How well do first-principles methods describe Na4Sn3F10 (C2/c)?

### Volume
| source | value | notes |
|---|---|---|
| expt. | 18.19 Å³/atom | diffraction |
| r²SCAN | 17.2 Å³/atom | calculated |

### Density
| source | value | notes |
|---|---|---|
| expt. | 3.42 g/cm³ | single crystal, X-ray diffraction |
| r²SCAN | 3.62 g/cm³ | calculated |